First-principles data

1. Fe1 Mo4 Se8 [F-43m]: MACE-MPA-0 (machine-learned potential) mean atomic volume 20.6 A^3/atom
2. O3 Sn2 Zn1 [Cmm2]: SevenNet-l3i5+D3(BJ) (machine-learned potential) mean atomic volume 17.2 A^3/atom
3. C1 V1 W1 [Pmn21], -1.6% [100] uniaxial strain: GGA-PBE mean atomic volume 11.7 A^3/atom
4. cubic CaZrO3 [Pm-3m], at 3 GPa: LDA mean atomic volume 13.1 A^3/atom [experiment: CaZrO3 (Pm-3m) at ambient pressure: volume = 12.99 Å³/atom (diffraction)]
5. Pt1 S2 Se2 Zr1 [C2/m], (100)-plane biaxial strain: -1%: CHGNet 0.3.0+D3(BJ) (machine-learned potential) mean atomic volume 20.2 A^3/atom
6. Ag1 Au1 Cu1 [I4mm], external pressure of 16 GPa: r²SCAN mean atomic volume 14.1 A^3/atom
7. ordered Ga0.125Al0.875N [Pm]: PET-OMat-S (machine-learned potential) mean atomic volume 10.8 A^3/atom
8. MoPbS4 [Cmmm]: PET-OMAD-S (machine-learned potential) mean atomic volume 23.0 A^3/atom